Cs1 Mg1 Rb1 Se2 (P-4m2) by PBEsol -> conduction-band effective mass 0.30 m_0
NbMo3S8 (Pmm2), +1.2% biaxial strain in the (010) plane by r²SCAN+D3(BJ) -> distance from S to its farthest first-shell neighbor 2.459 Å, strain component in the direction normal to (010) -0.401 %
InGaTe3 (Cm) by LDA -> average first-shell bond length around the Te site 2.820 Å
Br1 Na1 O3 (P2_13) by PBEsol -> density 3.373 g/cm3, average nearest-neighbor distance ⟨dNN⟩ 1.826 Å, lattice parameter a 6.673 Å, avg. NN distance at the Br site (3 neighbors) 1.682 Å; vs measured: density = 3.339 g/cm³ (cubic, X-ray density), a = 6.72 Å (G0_1 (NaClO3 type), diffraction)
ZrO2 (P42/nmc) by LDA -> calculated minimum direct energy gap 4.001 eV; vs measured: ZrO2 (tetragonal, P42/nmc): smallest direct gap = 5.87 eV (film, nanostructure, 5 nm layers in Al2O3 nanolaminate, Al2O3 absorption subtracted, optical transmission and reflection)
GeZr2O6 (C2) by r²SCAN0 -> calculated minimum direct energy gap 7.163 eV
Mg2 O3 Zn1 (P-3m1), -1.6% biaxial strain in the (0001) plane by PBEsol (remark: without LO-TO splitting) -> top zone-centre optical mode 633 cm^-1
PdAuSn8 (C222), +1.6% uniaxial strain along [010], other dimensions held by PBEsol (remark: doubtful) -> density of states N(E) averaged over approximately EF ± 0.2 eV 0.438 states/eV per atom, strain energy 1.546 meV atom⁻¹
WAg (Pm-3m) by PBEsol -> density 15.12 g/cm3, average nearest-neighbor distance ⟨dNN⟩ 2.750 Å, lattice parameter a 3.176 Å, smallest separation between any tungsten atom and another atom 2.750 Å
Co1 O4 Sb1 (I-4m2), -1.6% biaxial strain in the (100) plane by PBE (remark: doubtful) -> largest single-site spin moment (m_max) 0.882 μ_B
Mo2 Se3 Te5 W2 (P3m1) by rev-vdW-DF2 -> formation energy -0.3 eV per atom
Ge1 La1 Pt2 Sn1 (Pmm2), +3% uniaxial strain along [001], other dimensions held by PBEsol -> average nearest-neighbor distance ⟨dNN⟩ 2.736 Å, minimum distance from Ge to its nearest neighbors 2.490 Å, distance from Ge to its farthest first-shell neighbor 2.643 Å
Si4 Ti1 V1 (F222) by PBEsol -> density 4.438 g/cm3, average nearest-neighbor distance ⟨dNN⟩ 2.489 Å, lattice parameter a 4.660 Å, cell parameter along the b axis 8.055 Å, cell parameter along the c axis 8.418 Å, avg. NN distance at the V site (10 neighbors) 2.616 Å
Fe4 Nd1 Ta1 (P-3m1) by PBE -> lattice parameter a 4.986 Å, cell parameter along the c axis 8.389 Å
Ca3ZnO4 (Pm-3m) by PBE -> bulk modulus K 113 GPa
Ga1 In1 N4 Sc2 (P2_1/m) by PBEsol -> calculated VBM–CBM gap 1.4 eV
Cu1 O6 Sc1 Sn2 (Amm2) by HSE03 -> calculated VBM–CBM gap 1.7 eV
Co3 Fe5 (Cmmm) by PBE -> cell volume per atom 11 A^3/atom
Ba2 O6 Sn1 Zr1 (P4/mmm), +1% uniaxial strain along [100], other dimensions held by HSE06@PBE -> calculated minimum direct energy gap 4.177 eV; vs measured: unstrained BaZr0.5Sn0.5O3 (alloy, Pm-3m): band gap = 4.2 eV (UV-vis diffuse reflectance at room temperature)
CuAu-ordered AlGaN2, -2% biaxial strain in the (001) plane by PET-MAD-S 1.6+D3(BJ) (machine-learned potential) -> strain energy 7.923 meV atom⁻¹, direction-averaged in-plane stress σip (positive for tension) -6.122 GPa
N4 Si1 Zr2 (Pm) by PBEsol -> density 4.365 g/cm3, average nearest-neighbor distance ⟨dNN⟩ 1.888 Å, lattice parameter a 8.234 Å, cell parameter along the b axis 3.294 Å, cell parameter along the c axis 8.380 Å, angle between the a and c axes of the conventional cell 116.8 degrees
tantalum arsenide (F-43m) by PBE -> cell volume per atom 24 A^3/atom
Ba1 Hf2 O6 Sn1 (P4/mmm) by rev-vdW-DF2 -> directionally averaged hole effective mass (harmonic mean) 0.533 m_0
Ge3 N8 Si3 (Imm2), +0.75% uniaxial strain along [100] by PBE -> cell volume per atom 9 A^3/atom
tetragonal dimanganese antimonide by PBE -> lattice parameter a 3.910 Å, cell parameter along the c axis 13.06 Å, density 7.703 g/cm3, average nearest-neighbor distance ⟨dNN⟩ 2.691 Å; vs measured: a = 4.077, c = 6.545 Å (295 K, powder X-ray diffraction), density = 7 g/cm³ (tetragonal, 298 K)
Mo1 Ni2 W1 (Pmm2), +1.6% biaxial strain in the (100) plane by PET-OMat-S (machine-learned potential) -> cell volume per atom 13 A^3/atom
Ge8 Si5 Sn3 (Cm), Cm order with 54% unlike pairs by PET-OMat-S (machine-learned potential) -> cell volume per atom 25 A^3/atom
tin monosulfide (R3m) by HSEsol (remark: doubtful: the gap is so narrow that the bands may be crossed or inverted) -> calculated minimum direct energy gap 0.094 eV; vs measured: SnS (alpha-SnS, orthorhombic Pnma): smallest direct gap = 1.3 eV (single crystal, 300 K, spectroscopic ellipsometry)
Mg1 O6 Sc2 Si1 (P-6m2), on the lattice of MgIn2SiO6 by vdW-DF-C09 -> calculated minimum direct energy gap 1.683 eV
Mn4 Se1 Te3 (R-3m), +0.75% uniaxial strain along [0001] by PBEsol -> net spin moment 0.0 μB/atom
silver subfluoride (Ag2F) by PET-OMat-S (machine-learned potential) -> second-order elastic constant C44 12.73 GPa, Poisson's ratio (Voigt–Reuss–Hill average) 0.389, longitudinal wave velocity of the polycrystalline aggregate 3.532 km s⁻¹, transverse elastic wave velocity in the polycrystal 1.503 km s⁻¹, elastic-constant Debye temperature TD 203.0 K
Eu6 In1 Zn1 (P-6m2) by PET-OMat-S (machine-learned potential) -> second-order elastic constant C44 7.30 GPa